DFT results

crystal  symmetry  case  theory  remark  result  experiment
Co2PtCu3  Amm2  -  PBEsol  -  density of states within about 0.4 eV of the Fermi level 0.913 states/eV per atom; spin polarisation near the Fermi level -59.86 %; largest spin moment on one atom 1.725 μB  -
hexagonal VPt2Ga  P6_3/mmc  -  r2SCAN  doubtful  formation energy -0.49 eV per atom  -
CuAgC4N6  Amm2  2 + 2 superlattice  HSE06+D3  -  mean distance from Ag to its 2 nearest neighbours 2.036 Å  -
orthorhombic ZrTaSiGe3  Pmm2  2/2 superlattice  WC  -  density of states within about 0.4 eV of the Fermi level 0.533 states/eV per atom  -
Sr2LiCuP2  Pmm2  2 + 2 superlattice  PBEsol  -  shear modulus (Hill average) 39.11 GPa; Young's modulus (Hill average) 95.53 GPa; Poisson's ratio (Hill average) 0.221; longitudinal speed of sound in a polycrystal 5.178 km/s; transverse speed of sound in a polycrystal 3.098 km/s; elastic Debye temperature 370.6 K  -
2H-AgGaO2  P6_3/mmc  -  OFR2  -  volume 11.9 Å³ per atom  AgGaO2 (Pna21): volume 13.59 Å³/atom (293 K, diffraction)
orthorhombic Rb2MnBr2Cl2  Cmm2  2/2 superlattice  PBEsol  not the ground state  mean distance from Cl to its nearest neighbour 2.483 Å  -
tetragonal Hf2Sn  I4/mcm  -  PBEsol  -  volume 21.6 Å³ per atom  -